DFT results

crystal & space group & system & experiment & functional & volume per atom [Å³ per atom] \\
\hline
Ga$_4$Sb$_3$Se$_4$ & P312 & - & - & r2SCAN+D4 & 29.6 \\
Li$_2$V$_6$C$_{11}$ & Fmmm & - & - & r2SCAN meta-GGA & 10.0 \\
AuSc$_{15}$Ge$_8$Se$_{32}$ & C2/m & - & - & r2SCAN+rVV10 & 25.2 \\
La2YIr & Pnma & - & - & r2SCAN meta-GGA & 30.4 \\
Cu$_4$Pd$_{12}$S$_7$ & I$\bar{4}$3m & - & - & r2SCAN meta-GGA & 15.2 \\
AgCuGaBS$_4$ & Pc & - & - & r2SCAN+rVV10 & 17.2 \\
LiTi$_2$CO$_2$ & Cmc2$_1$ & ISPIN = 1 & - & r2SCAN meta-GGA & 9.6 \\
SrSi4O9 & Ama2 & - & - & r2SCAN meta-GGA & 14.1 \\
(N$_2$)(N$_2$O$_4$) & P2$_1$/c & - & - & r2SCAN+rVV10 & 14.5 \\
MnSc$_2$O$_4$ & Cmcm & - & - & r2SCAN+U & 11.2 \\
PdCu$_6$ & R$\bar{3}$m & - & - & r2SCAN meta-GGA & 12.0 \\
Pm$_{31}$AsN$_{30}$ & R$\bar{3}$ & - & - & r2SCAN meta-GGA & 16.9 \\
Cs$_2$MgZrO$_4$ & I$\bar{4}$ & - & - & r2SCAN meta-GGA & 20.4 \\
CoNi3 & Cmmm & - & - & r2SCAN meta-GGA & 10.6 \\
RhPtAs & P$\bar{6}$2m & - & - & r2SCAN meta-GGA & 15.3 \\
CaZn$_2$Ge$_2$ & I4/mmm & - & volume = 19.23 Å³/atom (diffraction) & DFT (PBEsol) & 18.9 \\
KLaCu2Sb2S6 & Pmn21 & - & - & r2SCAN+rVV10 & 22.3 \\
Pt$_2$GeSi & P2$_1$/c & - & - & r2SCAN meta-GGA & 15.8 \\
Ca$_2$PbBiMn$_5$AlO$_{16}$ & Pm & - & - & r2SCAN+U+rVV10 & 12.0 \\
eta-MgZn$_2$ & P6$_3$/mmc & - & volume = 16.23 Å³/atom (diffraction) & DFT (PBEsol) & 15.9 \\
Y$_2$Ti$_3$O$_9$ & Pnma & - & - & r2SCAN meta-GGA & 11.9 \\
NdPa4O10 & R-3m & - & - & r2SCAN meta-GGA & 13.7 \\
Ti5Sn17O38(AsO6)(AsO4) & C2 & - & - & r2SCANh & 11.5 \\
AgAl$_4$O$_7$ & C2/m & - & - & r2SCAN meta-GGA & 10.4 \\
Ag$_{13}$In$_7$Ga$_7$IO$_{28}$ & P3 & - & - & r2SCANh & 13.4 \\
Cu$_2$Ti$_5$O$_{12}$ & P$\bar{1}$ & - & - & r2SCAN+U+rVV10 & 11.1 \\
BeAl$_{15}$Hf$_7$O$_{36}$(AsO$_4$) & P1 & - & - & r2SCAN0 & 10.9 \\
ZnGeP$_2$ (zinc germanium phosphide) & Pna2$_1$ & - & ZnGeP2 (I-42d): volume = 20.05 Å³/atom (diffraction) & r2SCAN meta-GGA & 19.9 \\
Ni$_5$CuP$_4$ & I$\bar{4}$m2 & - & - & r2SCAN meta-GGA & 13.5 \\
AlTa$_{52}$Se$_{27}$ & I4 & - & - & r2SCAN+D4 & 24.5 \\
Cs$_2$BiS$_2$ & Pc & - & - & r2SCAN+rVV10 & 38.4 \\
Mg$_2$Ti$_2$Pt$_3$ & I4/mmm & - & - & DFT (PBEsol) & 16.1 \\